Simulation summary

crystal & space group & lab value & theory & K_0 [GPa] \\
\hline
Co2UO6 & P-31m & - & r²SCAN+U & 241 \\
Hf2VN3 & Immm & - & r²SCAN & 260 \\
GdRhTl5 & P4/mmm & - & r²SCAN & 65 \\
Cs2PbO3 & #63 & - & r²SCAN+rVV10 & 46 \\
ZrRu3B & Pm-3m & - & r²SCAN & 252 \\
Ba5Sc4O11 & #139 & - & r²SCAN & 108 \\
Mg2In4GaSn & #123 & - & GGA-PBE & 40 \\
ordered Ba0.5Sr0.5InGe & #194 & - & r²SCAN & 41 \\
LaOSe & Cmce & - & r²SCAN+rVV10 & 91 \\
Cd3As2 & #137 & Cd3As2 (tetragonal phase I, I41/acd): bulk modulus 54 GPa (300 K, high-pressure powder XRD) & r²SCAN+rVV10 & 54 \\
AgBi2VO6 & #4 & - & r²SCAN & 67 \\
SeO2 & Ibam & - & r²SCAN+rVV10 & 26 \\